Calculations on MnTi3Se6 [R-3] with Boltzmann equation in r2SCAN yield a share of the lattice thermal conductivity that is tunnelling between modes in r2SCAN at 300 K of 10.05 % and a mean width of the phonons, as a share of their frequency, in r2SCAN at 300 K of 3.3 %.
Calculations on Rh4Mg9Sc11 [Cmmm] with r²SCAN yield a density of 3.68 g/cm³, an energy above competing phases of 8 meV/atom, a cohesive energy of 3.77 eV/atom and a states at Fermi level of 0.79 per eV per atom.
Calculations on YHo3 [P63/mmc] with PBEsol yield a formation energy of 0.00 eV per atom.
Calculations on HgTeO3 (mercuric tellurite) [P-1] with r2SCANh yield a magnetic moment of 0.00 μB per atom.
Calculations on Zr2As3Se [P4mm] with r²SCAN yield a product of λ and the phonons' mean square energy in r2SCAN, with any correction for spin-orbit coupling of 125 meV² and a logarithmic mean energy of the phonons that couple of 17.8 meV.
Calculations on SnBeAg2Te4 [I-4] (temperature: 300) with Boltzmann equation in r2SCAN yield a mean lattice thermal conductivity in r2SCAN at 300 K of 1.76 W/(m K), a lattice thermal conductivity in its worst direction at 300 K by the Boltzmann equation in r2SCAN of 1.67 W/(m K), a ratio of the best direction's lattice thermal conductivity to the worst's at 300 K by the Boltzmann equation in r2SCAN of 1.08, a mean width of the phonons, as a share of their frequency, at 300 K by the Boltzmann equation in r2SCAN of 2.94 % and a share of the lattice thermal conductivity that is tunnelling between modes at 300 K by the Boltzmann equation in r2SCAN of 4.25 %.
Calculations on Cu2Te2Se [P-1] with phonons alone in r2SCAN, at 300 K yield a mean free path of electrons at 300 K in r2SCAN of 4.5 nm.
With r²SCAN, we obtain for Ba3ZrF10 [Cmcm] a shear modulus of 27 GPa and a Young's modulus of 71 GPa.
Calculations on KTaCl6 (potassium hexachlorotantalate(V)) [C2/c] with r2SCAN+rVV10 yield a density of 3.46 g/cm³, an energy above competing phases of -29 meV/atom and a cohesive energy of 4.01 eV/atom.
With r2SCAN+rVV10 with the gap of HSE06, with independent particles, we obtain for ZnIn2Te4 [I-4] a highest principal long-wave refractive index of 2.95 and an energy of the single oscillator that stands for its dispersion of 4.0 eV.
Calculations on HgSb2 [P-3m1] with isotropic Eliashberg theory in r2SCAN yield a superconducting temperature by isotropic Eliashberg theory in r2SCAN of 2.4 K.
With r²SCAN, we obtain for the CoLi4TeO6(10-1) surface [C2] an ionization energy of 4.65 eV.
Calculations on SnCa3Te4 [R-3m] (temperature: 300) with r²SCAN yield a lattice thermal conductivity along c at 300 K by the Boltzmann equation in r2SCAN of 1.99 W/(m K).
Measurements on ZnMgO2 (alloy, P63mc) find a band gap of 4.5 eV (film). Calculations on ZnMgO2 [P3m1] with r²SCAN yield a calculated least direct gap of 2.31 eV.
Calculations on InCu2BSe4 [I-4] with r²SCAN yield a density of 5.74 g/cm³, an energy above competing phases of 51 meV/atom and a cohesive energy of 3.66 eV/atom.
Experimentally, InSe (hexagonal) has a band gap of 1.32 eV (30 K). With HSE06+D3, we obtain for InSe [I4/mmm] a calculated band gap of 0.10 eV.
Calculations on InY3Te2 [Immm] with r2SCAN+rVV10 yield a density of 6.02 g/cm³, an energy above competing phases of 20 meV/atom, a cohesive energy of 4.72 eV/atom and a states at Fermi level of 0.22 per eV per atom.
Calculations on Al4Ta2Ca [I4/mmm] (spin-orbit: if heavy) with Eliashberg theory (on r2SCAN's linear response, with PBEsol's spin-orbit correction) yield a superconducting temperature by isotropic Eliashberg theory of 0.1 K, a superconducting temperature by anisotropic Eliashberg theory in r2SCAN, with any correction for spin-orbit coupling of 0.2 K, an electron-phonon coupling λ of 0.36, a logarithmic mean energy of the phonons that couple in r2SCAN, with any correction for spin-orbit coupling of 20.0 meV, a Sommerfeld coefficient γ in r2SCAN, with any correction for spin-orbit coupling of 11.76 mJ/(mol K²) and a London penetration depth without defects in r2SCAN, with any correction for spin-orbit coupling of 58 nm.
Calculations on the (111) surface of YNiC2 [Amm2] (no spin) with r²SCAN yield a surface energy of 1.50 J/m².
Calculations on the CoTi5Sb2(310) surface [I4/mcm] with r²SCAN yield a surface energy of 1.40 J/m².
With r²SCAN, we obtain for TbNiGe [Pnma] (remark: 4f levels left out) a calculated band gap of 0.00 eV.
Calculations on LuSbS3 [P21/m] with r2SCAN+D4 yield a bulk modulus of 33 GPa.
In experiments on CaCrO4 (I41/amd), the formation enthalpy is -1379 kJ/mol (298.15 K). Calculations on zircon-type calcium chromate(VI) with HSE06+D3 yield a formation energy of -2.23 eV per atom.
With r²SCAN, we obtain for NiSr2Si [Pmmn] a volume of 26.9 Å³ per atom.